HgZn4S4Se (R3m) by Stillinger-Weber (force field) (remark: without LO-TO splitting) => ω_max(Γ) 458 1/cm
InGaO3 (Cm, no. 8) by DFT-PBE (remark: doubtful) => m_h* (harmonic average over directions) 3.218 m_e
Rb2KNi2O4 (Cmcm, no. 63) by PBE+U => magnetic moment 0.00 Bohr magnetons per atom
Cs2LiYCl6 (P4/mmm), P4/mmm order with 67% unlike pairs by DFT-r2SCAN => calculated E_g 4.16 eV; vs measured: Cs2LiYCl6 (Fm-3m): band gap 7.5 eV (estimate from optical spectroscopy)
Re3CuZn4 (Im-3m), on the lattice of Mn3CuZn4 by DFT-PBEsol => mean density of states in a window of roughly ±0.4 eV centred on E_F 0.706 states/eV per atom
W2S3Te (P3m1, no. 156) by DFT (LDA) (remark: doubtful: it includes the strain energy of another functional's geometry) => formation energy from the elements -0.71 eV per atom
PbZnSSe (P4/mmm, no. 123) by DFT-r2SCAN => mean density of states in a window of roughly ±0.2 eV centred on E_F 0.184 states/eV per atom, mean Fermi velocity ⟨v_F⟩ 7.237 10⁵ m/s
ZrWC2 (P-6m2, no. 187) by SevenNet-0 (machine-learned potential) => B_0 259 GPa
SrHfCu10 (P6/mmm, no. 191), (10-10) in-plane biaxial strain of +0.75% by DFT-PBEsol => mean atomic volume 14.3 Å³/atom
SnSi7 (Pmm2, no. 25), 2 GPa by DFT-HSE06 (remark: doubtful: the step to a band edge, which was taken from another method's bands, may not hold here) => calculated smallest valence-to-conduction band gap at the same k-point 0.878 eV
Ca2FeO3Cl, sheet, +1% biaxial strain in its plane by DFT-PBE (remark: doubtful) => E(ε) − E(0) 1.588 meV atom⁻¹
Sn2Si3C5 (R3m, no. 160) by DFT-PBEsol => formation energy from the elements 0.51 eV per atom